Calculated properties

Au₇P₁₀I (space group P3̄1m, no. 162) by r²SCAN => computed energy gap 0.68 eV
pseudobrookite-type ferrous dititanate by r²SCAN => computed Eg^dir 0.54 eV
L21 Co₂TiAl, double counting: fixed, kelvin: 600 by PBEsol+DMFT at 600 K with a fixed double counting, paramagnetic => DMFT gap in the paramagnetic phase 0.0 eV, DMFT quasiparticle mass enhancement m*/mb 1.7, DMFT Sommerfeld coefficient Cel/T per formula unit 19.5 mJ/(mol K²), maximum persistent local magnetic moment along one axis in the paramagnetic state (DMFT) 0.4 Bohr magnetons, largest DMFT instantaneous local moment m_inst along the spin quantisation axis 1.58 Bohr magnetons
NaBa₂FeS₄ (space group P1̄, no. 2) by r²SCAN => mean atomic volume 26.3 Å³ per atom
Cs₂LiAs (space group Cmcm, no. 63) by r²SCAN => net magnetic moment μ 0.00 Bohr magnetons per atom
Na₂Cd₂O₃ (space group I4₁md, no. 109) by r²SCAN+U => E_f -1.39 eV atom⁻¹
Ba₂CuPdO₄ (space group P1̄, no. 2) by r²SCAN => net magnetic moment μ 0.00 Bohr magnetons per atom
BN (space group Fmm2) by vdW-DF-cx => mean atomic volume 8.9 Å³ per atom [experiment: BN (F-43m): volume 5.91 Å³/atom (diffraction)]
Ba₂NiSbO₆ (space group Fm3̄m, no. 225) by r²SCAN+U => ρ_calc 6.89 g cm⁻³, N(EF) 0.52 per eV per atom
Ti₂ClF₅ (space group Cm, no. 8) by r²SCAN+U => E_f -3.36 eV atom⁻¹
NaMnF₄ (space group P2/c, no. 13) by r²SCAN+U+rVV10 (remark: the magnetic order is undecided) => maximum local moment m_max 3.25 Bohr magnetons, volume magnetization μ0M 0.62 T, E(lowest non-FM order) − E(FM) 0.0 meV per magnetic atom [experiment: NaMnF4 (P21/c): ordered moment 3.52 μB (for Mn, 4 K, neutron powder diffraction)]
ordered Ta₀.₅Nb₀.₅S₂ (space group P6̄m2, no. 187) by r²SCAN+rVV10 => ρ_calc 5.70 g cm⁻³, energy above the convex hull of competing phases -3 meV atom⁻¹, N(EF) 0.15 per eV per atom
Sr₅Zn₄Ga₆ (space group P3̄m1, no. 164) by r²SCAN => mean atomic volume 25.0 Å³ per atom
Rb3FeO5 (space group I4/mcm) by r²SCAN => mean atomic volume 19.0 Å³ per atom
MnVO4 (space group I-4m2) by r²SCAN+U => E_f -2.10 eV atom⁻¹
CsK5O2I2 (space group Cmmm) by r²SCAN => ρ_calc 3.22 g cm⁻³, energy above the convex hull of competing phases 24 meV atom⁻¹, cohesive energy 2.71 eV atom⁻¹